{"compound": "Sb2STe2", "space_group": "R3m", "method": "SevenNet-0+D3(BJ) (machine-learned potential)", "atomic volume [Å3/atom]": 29}
{"compound": "Co3Ni3Sn4TeS3", "space_group": "Cm", "method": "r²SCAN", "atomic volume [Å3/atom]": 16}
{"compound": "rock-salt germanium carbide", "space_group": "Fm-3m", "method": "PET-OMat-S (machine-learned potential)", "atomic volume [Å3/atom]": 11}
{"compound": "VSnSe4", "space_group": "P2/m", "method": "PBE+D3(BJ)", "atomic volume [Å3/atom]": 22}
{"compound": "RbAgHfTe3", "space_group": "P21/m", "method": "MACE-MPA-0+D3(BJ) (machine-learned potential)", "atomic volume [Å3/atom]": 31, "experiment": "volume 31.51 Å³/atom (diffraction)"}
{"compound": "Cd2HgS2Se", "space_group": "P3m1", "method": "PET-OMat-S (machine-learned potential)", "atomic volume [Å3/atom]": 28}
{"compound": "Al2InGaP4", "space_group": "Pm", "method": "r²SCAN", "atomic volume [Å3/atom]": 22}
{"compound": "B2 MgAu", "method": "r²SCAN", "atomic volume [Å3/atom]": 17, "experiment": "volume 17.31 Å³/atom (diffraction)"}